Computed values

FeO₆PbZr₂ (space group P4/mmm, no. 123) | SCAN | magnetic moment per atom 0.4 μB/atom
Li2MnF6 (space group P42/mnm) | HSE03 | magnetic moment per atom 0.3 μB/atom
Ag₄Mn₂O₅Rb₂ (space group P2₁/c, no. 14) | r2SCAN meta-GGA | magnetic moment per atom 0.0 μB/atom
Co₅Pd (space group P6̄m2, no. 187) | revPBE | magnetic moment per atom 1.5 μB/atom
α-MnS (space group Fm-3m) | r2SCAN meta-GGA (remark: not the ground state) | magnetic moment per atom 2.4 μB/atom
SbSe₂Te₂V (space group P2/m, no. 10), +2% isotropic strain within the (100) plane | DFT (PBEsol) | magnetic moment per atom 0.0 μB/atom
CrO₄Se (space group C2/c, no. 15), using the PdSeO₄ cell parameters | DFT (PBEsol) | magnetic moment per atom 0.7 μB/atom
MnO₂Zn (space group I4₁/amd, no. 141) | r2SCAN+rVV10 | magnetic moment per atom 1.2 μB/atom
FeMn (space group P4/nmm, no. 129), (001) biaxial strain, ε∥ = +1.5%, ε⊥ = 0 | DFT-LDA | magnetic moment per atom 1.5 μB/atom
BaLaVO4 (space group I4mm) | PBE+U | magnetic moment per atom 0.0 μB/atom
MgO₆V₂Y (space group P2₁, no. 4) | r2SCAN meta-GGA | magnetic moment per atom 0.3 μB/atom
nickel titanium oxide (space group R3c, no. 161), -2% isotropic strain within the (0001) plane | r2SCAN meta-GGA | magnetic moment per atom 0.0 μB/atom [measured: unstrained NiTiO3 (R-3): saturation moment per atom = 0.446 μB (in a saturating field, 1.5 K, pulsed-field magnetisation)]